Computed values

MN12-SX gives RbAlP (C2/m) a calculated min. direct gap of 1.698 eV. LDA gives Au5Zn4Ge (P4/mmm, no. 123) (4 GPa) an electronic density of states near the Fermi level (within about 0.2 eV) of 0.220 states/eV per atom. LDA predicts that Mg4Zn3O7 (R-3m, no. 166) (4 GPa) has a m_h* (harmonic average over directions) of 1.157 mₑ. GW (G0W0@HSE06) gives Li2HgGeS2Se2 (Fmm2, no. 42) (under biaxial strain of +1% in the (001) plane) a calculated energy gap of 2.7 eV. rSCAN predicts that NbCo2Si (Fm-3m) has a volume of 13 A^3/atom. GGA-PBEsol predicts that Ru4CoNi3 (Imm2, no. 44) (10 GPa) has a cell length a of 2.588 Å, a b lattice parameter of 16.04 Å, a c lattice constant of 4.480 Å, a crystal density of 11.42 g/cm3, a mean distance to the closest neighbouring atom of 2.489 Å and a minimum first-shell coordination distance d_min of Ru of 2.479 Å. r2SCAN+rVV10 gives 1T-moly disulfide (2 GPa) a volume of 17 A^3/atom. Measurements on MoS2 (R3m) at ambient pressure find a volume of 17.73 Å³/atom (diffraction). v2-sregTM gives ZnInPO (Pmc21, no. 26) an electronic density of states near the Fermi level (within about 0.2 eV) of 0.059 states/eV per atom. r²SCAN gives Hf3Zr3GeSi2 (P-62m, no. 189) a volume of 20 A^3/atom. LDA gives wurtzite zinc monoselenide (P63mc, no. 186) (uniaxial strain ε = +1.5% along [11-20]) a m_e* of 0.09 mₑ. Experimentally, unstrained ZnSe (F-43m) has an electron mass of 0.134 m_e (conduction band edge). r²SCAN predicts that Ni2Cu7 (Immm) has a bulk modulus of 177 GPa. r²SCAN gives YAlCO (R-3m, no. 166) (uniaxial strain ε = -2.4% along [11-20]) a volume of 13 A^3/atom. GGA-PBEsol gives CuFeCl3Br (P1, no. 1) (remark: doubtful) a m_e* of 3.99 mₑ. DD-RSH-CAM predicts that Rb2TaNbO6 (Imm2) (+2.25% shear strain between [010] and [100]) has a calculated energy gap of 4.8 eV. MACE-MPA-0 (machine-learned potential) predicts that CrMn3 (Pm-3m, no. 221) has an elastic modulus C11 of 77.15 GPa, an elastic modulus C12 of 89.45 GPa and an elastic modulus C44 of 86.63 GPa. r²SCAN gives InBiNb2O8 (I-4, no. 82) a ΔE_f of -2.4 eV per atom. r2SCAN+D3(BJ) predicts that Mg2CdI6 (C2/m) (at 4 GPa) has a m_e* of 0.54 mₑ. HSE gives La4SbTe3 (Cmmm, no. 65) a calculated energy gap of 0.0 eV. HSE gives SrYAgSe3 (Cmcm, no. 63) (under biaxial strain of +0.5% in the (100) plane) a calculated energy gap of 2.2 eV. revTPSS gives TaNbAs2 (Cm, no. 8) (remark: doubtful: it includes the strain energy of another functional's geometry) a ΔE_f of -0.4 eV per atom. GGA-PBEsol gives Y2SeH4 (R-3m, no. 166) a m_h* (harmonic average over directions) of 0.096 mₑ. r²SCAN predicts that Nb4Ag3Au5 (I4mm, no. 107) has a volume of 18 A^3/atom. vdW-DF-C09 gives S (elemental sulfur) (P42/mnm, no. 136) (4 GPa) a volume of 19 A^3/atom. As measured, S (Fddd) at ambient pressure has a volume of 26.15 Å³/atom (293 K, diffraction). r²SCAN gives HfNb6C2N5 (Imm2, no. 44) (16 GPa) a volume of 11 A^3/atom.